rutile HfO$_{2}$ by LAK -> cell volume per atom 12.6 Å^3/atom [measured: HfO2 (P21/c): volume = 11.53 Å³/atom (diffraction)]